First-principles data

Q: What does HSE06 hybrid DFT give for K2ZnTe2 (space group Ibam)?
A: The calculated min. direct gap is 3.00 eV and the calculated energy gap including spin-orbit interaction is 2.66 eV.
Measurements on it find a band gap of 3.0 eV (powder, optical).

Q: What does HSE06 hybrid DFT give for orthorhombic Ba2In2O5?
A: The calculated min. direct gap is 2.29 eV, the calculated energy gap including spin-orbit interaction is 2.29 eV, the density is 6.36 g/cc and the decomposition energy ΔE_d (compound minus competing phases) is -6 meV/atom.
When it is measured, the optical gap is 2.94 eV (at an unstated temperature, by diffuse reflectance spectroscopy, on a polycrystal).